DFT results

Formula & Space group & measured & Theory & Remark & Result \\
\hline
trigonal BaBi$_2$O$_6$ & P-31m, trigonal & optical gap 2.6 eV (diffuse reflectance), band gap 2.6 eV (powder, 295 K, diffuse reflectance) & HSE & - & calculated lowest direct bandgap 2.85 eV; calculated E$_g$^SOC 2.84 eV \\
rhombohedral Bi$_3$AsTe$_6$ & R3m, rhombohedral & - & HSE & - & calculated lowest direct bandgap 0.80 eV; calculated E$_g$^SOC 0.09 eV \\
zinc-blende BeS & F-43m & density 2.36 g/cm³ (cubic, 298 K) & HSE & - & calculated lowest direct bandgap 6.81 eV; density ρ 2.38 g/cm³; energy above the convex hull of competing phases -1197 meV atom⁻¹ \\
CdSb4Te7 & P-3m1 & - & HSE & - & calculated lowest direct bandgap 0.32 eV; calculated E$_g$^SOC 0.08 eV \\
orthorhombic Sn$_2$Te$_3$ & Pnma, orthorhombic & - & HSE & - & calculated lowest direct bandgap 0.34 eV; calculated E$_g$^SOC 0.00 eV \\
Ca2AlTaO6 & P21/c & - & HSE & - & calculated lowest direct bandgap 5.96 eV \\
monoclinic LaTe$_2$ & C2/m, monoclinic & - & HSE & - & calculated lowest direct bandgap 1.82 eV \\
SmInS3 & Pmc21 & - & HSE & 4f levels left out & calculated lowest direct bandgap 2.37 eV; calculated E$_g$^SOC 2.20 eV \\
K2SrSnSe4 & I-42m & - & HSE06+D3 & - & calculated lowest direct bandgap 2.97 eV; calculated E$_g$^SOC 2.83 eV; density ρ 4.47 g/cm³; energy above the convex hull of competing phases 17 meV atom⁻¹ \\
monoclinic AgCuP$_2$S$_2$ & P2$_1$/m, monoclinic & - & HSE & - & calculated lowest direct bandgap 0.82 eV; calculated E$_g$^SOC 0.57 eV \\
LiGaS2 & Pna21 & band gap 4.15 eV & HSE & - & calculated lowest direct bandgap 4.30 eV; calculated E$_g$^SOC 4.28 eV \\
MgTa2N3 & P63/mcm & - & r2SCANh & - & calculated lowest direct bandgap 0.24 eV; density ρ 11.67 g/cm³; energy above the convex hull of competing phases -66 meV atom⁻¹ \\
M'-LuTaO$_4$ & P2/c, monoclinic & - & HSE & - & calculated lowest direct bandgap 6.11 eV \\
Sr3Ir2O7 & P2/c & Sr3Ir2O7 (I4/mmm): smallest direct gap 0.3 eV (single crystal, 10 K, optical conductivity from ab-plane reflectivity) & HSE & - & calculated lowest direct bandgap 1.34 eV \\
double perovskite LiLa$_2$RuO$_6$ & - & - & r2SCAN+U & - & calculated lowest direct bandgap 1.92 eV \\
triclinic Rb$_3$SiO$_3$(NH$_2$) & P-1, triclinic & - & HSE & - & calculated lowest direct bandgap 4.93 eV \\